- orthorhombic LGSe, structure from r2SCAN relaxation: r²SCAN0 theoretical bandgap energy 4.16 eV [measured: band gap = 3.34 eV (single crystal, 298 K)]
- galena (lead(II) sulfide) (space group No. 225): DFT-LDA theoretical bandgap energy 0.06 eV [measured: band gap = 0.41 eV (powder, diffuse reflectance)]